Simulation summary

We ran GW (G0W0@LDA) on HfSnSSe3 [P3m1] and found that its theoretical minimum direct band gap is 1.607 eV.
When ordered Mg0.75Zn0.25O [R-3m] is calculated with LAK, the theoretical minimum direct band gap is 4.117 eV.
When a two-dimensional (2D) nanosheet of ordered W0.5Mo0.5Te2 is calculated with GGA-PBEsol, the theoretical minimum direct band gap is 1.179 eV.
When defect chalcopyrite zinc indium telluride is calculated with revPBE, the theoretical minimum direct band gap is 1.096 eV. In experiments on ZnIn2Te4 (I-4), the smallest direct gap is 1.87 eV (reflectivity).
We ran HSE06@PBE on BeO4Te [I-4] (+5.4% shear, axes [100] and [001]) and found that its theoretical minimum direct band gap is 4.864 eV.
When AlGa2O6Sc [Cm] is calculated with RPBE, the theoretical minimum direct band gap is 3.237 eV.
When silicon dioxide (SiO2) [Pccn] ((100) plane strained biaxially by +1%) is calculated with DFT-LDA, the theoretical minimum direct band gap is 5.463 eV. Measurements on unstrained SiO2 (P42/mnm) find an optical gap of 8.75 eV (single crystal, 290 K, optical absorption threshold).
We ran GGA-PBEsol on MgCdSSe [P3m1] (+3.6% uniaxial strain along [11-20]) and found that its theoretical minimum direct band gap is 1.503 eV.
We ran HSE on ordered Zr0.5Hf0.5O2 [P-4m2] (same cell size and shape as ZrTiO4) and found that its theoretical minimum direct band gap is 6.192 eV.
When calcium titanium oxide (CaTiO3) [Pm-3m] (same cell size and shape as SrTiO3) is calculated with GW (G0W0@PBE), the theoretical minimum direct band gap is 3.818 eV. When unstrained CaTiO3 (orthorhombic perovskite, Pnma) is measured, the smallest direct gap is 3.5 eV (Gamma-Gamma, approximate).
When AlB7N8 [Cm] ((001) plane strained biaxially by +2%) is calculated with GFN1-xTB (tight binding), the theoretical minimum direct band gap is 4.126 eV.
When α-silicon nitride [P31c] ((0001) plane strained biaxially by -1.5%) is calculated with GLLB-SC, the theoretical minimum direct band gap is 7.943 eV. When unstrained Si3N4 (P31c) is measured, the optical gap is 5.6 eV (powder, diffuse reflectance edge).
When fluoroperovskite CaF3Tl (same cell size and shape as CsCaF3) is calculated with GW (G0W0@PBE), the theoretical minimum direct band gap is 7.032 eV.
When Al4As3Sb [Cm] (+1.5% biaxial strain in the (010) plane) is calculated with MS2, the theoretical minimum direct band gap is 1.356 eV.
We ran HSE on titania (TiO2) [P4_2/nmc] and found that its theoretical minimum direct band gap is 3.974 eV. Experiment gives TiO2 (anatase, I41/amd) a smallest direct gap of 3.98 eV (experiment quoted from earlier work).
When lithium hydroxide (LiOH) [P4/nmm] is calculated with GW (G0W0@PBE), the theoretical minimum direct band gap is 7.479 eV.
When cristobalite-like boron arsenate (uniaxially strained by +3% along [110]) is calculated with GGA-PBE, the theoretical minimum direct band gap is 4.627 eV.
We ran mBJ on O6SnSr2Zr [P4/mbm] and found that its theoretical minimum direct band gap is 4.393 eV.
We ran GGA-PBEsol on CsCl-type cesium auride (at 4 GPa) and found that its theoretical minimum direct band gap is 0.730 eV.
We ran r²SCAN on KSbS2 [R-3m] and found that its theoretical minimum direct band gap is 1.617 eV. In the lab, KSbS2 (C2/c) shows a band gap of 1.67 eV (polycrystal, 300 K, database entry flagged as not calculated).
We ran PBE+D3(BJ) on beta-indium monoselenide and found that its theoretical minimum direct band gap is 0.357 eV. Experimentally, it has a band gap of 1.34 eV (as the energy of the lowest free exciton, at 17 K, by optical absorption, on a single crystal).
When a sheet of MoTe2 is calculated with PBE0@PBE, the theoretical minimum direct band gap is 2.421 eV.
We ran GGA-PBE on ordered Cd0.5Zn0.5Se [R3m] and found that its theoretical minimum direct band gap is 0.739 eV. Measurements on Cd0.5Zn0.5Se (alloy, F-43m) find a band gap of 2.1 eV (experimental value quoted from Adachi's 2009 compilation).
When InGa3O6 [Cm] is calculated with DFT-LDA, the theoretical minimum direct band gap is 1.789 eV. Experiment gives In0.5Ga1.5O3 (alloy, monoclinic beta-Ga2O3 type (dominant), C2/m) a band gap of 4.55 eV (film).
We ran PBE0 on GaInO3 [R3c] ((0001) plane strained biaxially by -0.8%) and found that its theoretical minimum direct band gap is 4.249 eV. Experimentally, unstrained GaInO3 (β-Ga2O3 type, C2/m) has a band gap of 3.3 eV (approximate).
We ran GGA-PBEsol on SnGe4SeTe4 [Cm] (-1% biaxial strain in the (010) plane) and found that its theoretical minimum direct band gap is 0.273 eV.
We ran HSE on yttrium trihydride (YH3) [Pm-3m] and found that its theoretical minimum direct band gap is 4.026 eV. As measured, YH3 (hexagonal, P-3c1) has an optical gap of 2.63 eV.
When Al2O3 [C2/c] is calculated with GGA-PBEsol, the theoretical minimum direct band gap is 4.585 eV. In experiments on Al2O3 (R-3c), the band gap is 9.57 eV (at an unstated temperature, by vacuum ultraviolet spectroscopy).
When SnO2 [P63mc] (+3% biaxial strain in the (0001) plane) is calculated with PBE0@PBE, the theoretical minimum direct band gap is 3.041 eV. In experiments on unstrained SnO2 (rutile, P42/mnm), the band gap is 3.7 eV.
When a two-dimensional (2D) nanosheet of S6Sn2Zr is calculated with DFT-LDA, the theoretical minimum direct band gap is 1.253 eV.
When ordered Sn0.125Si0.875 [P-43m] (+1% (001) biaxial strain, out-of-plane dimension fixed) is calculated with GGA-PBE, the theoretical minimum direct band gap is 0.213 eV.
We ran SCAN on La4O12Zr3 [R-3] and found that its theoretical minimum direct band gap is 4.475 eV.